DFT results

We ran DFT (PBE) on AlF3 (Pm-3m) (started as Pm-3m) and found that its static relative permittivity is 4.9. In experiments on AlF3 (R-3c), the static permittivity is 6.
We ran DFT (PBEsol) on GaAlO₃ (R32) (+1% biaxial strain in the (0001) plane) and found that its static relative permittivity is 13.2.
When YScSi₂O₇ (C2) (+3.6% biaxial strain in the (001) plane) is calculated with DFT (PBEsol), the static relative permittivity is 11.5.
We ran DFT (r2SCAN) on SrPbTi₂O₆ (Pmm2) (+3% shear strain between [001] and [100]) and found that its static relative permittivity is 83.0. Experiment gives unstrained SrPbTi2O6 (alloy, P4mm) a static permittivity of 813 (298 K, dielectric measurement at 100 Hz).